Simulation summary

[r2SCAN+rVV10] Pt4Hf3S14 (space group R-3): modulus of rigidity = 23 GPa, Young's modulus of elasticity = 59 GPa
[r2SCAN+D4] W₂Si₃As₃S₄ (space group P3̄, #147): mean atomic volume = 21 A^3/atom
[DFT (r2SCAN)] Ni₂CrMoO₈ (space group Amm2, #38): magnetic moment = 0.0 μ_B/atom
[r2SCAN+rVV10] ScSnSe₃ (space group P3̄1m, #162): minimum directional electron effective mass = 0.75 m0, largest principal value of the conduction-band effective mass tensor = 0.87 m0, vertical energy gap from the conduction band edge to the next band up = 1.25 eV, smallest vertical gap to the next band up among states near the conduction band edge = 1.10 eV, magnitude of the exchange splitting of the conduction band edge = 0.00 eV, hole effective mass in the lightest direction = 0.98 m0
[hybrid DFT (HSE06)] alpha-Si₃N₄, temperature: 300: largest eigenvalue of the κl tensor at 300 K (HSE06 + BTE) = 176.27 W m⁻¹ K⁻¹, isotopically pure mean κL at 300 K (HSE06, BTE) = 148.95 W m⁻¹ K⁻¹, four-phonon scattering fraction for heat-carrying phonons at 300 K (BTE, HSE06) = 1.4 %, phonon MFP at 50% of cumulative κL at 300 K from the HSE06 Boltzmann transport equation = 614.7 nm, a-axis lattice thermal conductivity at 300 K (BTE, HSE06) = 129.93 W m⁻¹ K⁻¹, b-axis lattice thermal conductivity at 300 K (HSE06, phonon BTE) = 129.93 W m⁻¹ K⁻¹; vs measured: thermal conductivity = 59 W/(m K) (300 K)
[DFT (r2SCAN)] TaNbO₃F₃ (space group Cc, #9): vF (rms) = 3.96 10⁵ m/s
[DFT (r2SCAN)] Be₈GeSi₂As₂Se₇ (space group Pmm2, #25): calculated energy gap = 1.3 eV
[G0W0 from r2SCAN] K₂Pd₃Te₄ (space group Fddd, #70), start: r²SCAN, carriers: electrons: G₀W₀ conduction-band effective mass in the light-mass direction = 0.48 m0, largest principal electron effective mass (G₀W₀) = 0.70 m0, assured electron density-of-states effective mass (G0W0) = 1.40 m0, n-type Fermi surface complexity factor Nv*K* from G0W0 = 4, assured Fermi surface complexity factor for electrons from G0W0 = 4
[hybrid DFT (HSE06)] RuOBr₂ (space group Immm, #71): calculated energy gap = 0.0 eV
[Boltzmann equation in the hybrid HSE06] Cu₂MgGeO₄ (space group P2/m, #10), temperature: 300: average κL at 300 K (HSE06, BTE) = 26.58 W m⁻¹ K⁻¹, κL along the lowest-κ direction at 300 K (HSE06, BTE) = 16.25 W m⁻¹ K⁻¹, HSE06 Boltzmann-transport lattice thermal conductivity anisotropy (highest/lowest direction) at 300 K = 2.62, average phonon broadening relative to mode frequency at 300 K from the BTE with the HSE06 hybrid functional = 1.21 %, fractional contribution of the wave-like channel to κph at T = 300 K (BTE, HSE06 force constants) = 1.11 %
[r2SCAN, for the best-conducting or the mean polarisation] La2Pd3Si5 (space group Ibam) (remark: above a zero of ε1 at 1.58 eV that is too damped to count): lowest plasmon excitation energy (polarization-averaged or polarized along the best-conducting direction) = 15.39 eV
[r2SCAN+rVV10] zinc-blende CdSe (space group F4̄3m, #216): calculated energy gap = 1.0 eV; vs measured: band gap = 1.7 eV (sphalerite, 300 K, direct)
[DFT (r2SCAN)] YbRuSi₃ (space group I4mm, #107): magnetic moment = 0.0 μ_B/atom
[DFT (r2SCAN)] ZnSc₈Hf₃Zr₄N₁₆ (space group R3m, #160): enthalpy of formation = -2.0 eV/atom
[HSE06+D3] AgNO₃ (space group R3c, #161): calculated lowest direct bandgap = 4.01 eV, crystal density = 4.34 g/cm^3, energy above the convex hull of competing phases = -84 meV per atom; vs measured: AgNO3 (orthorhombic, Pbca): density = 4.35 g/cm³
[r2SCAN+rVV10] MoB₂S₄ (space group P6̄m2, #187), (0001) face: surface energy σ = 0.2 J/m2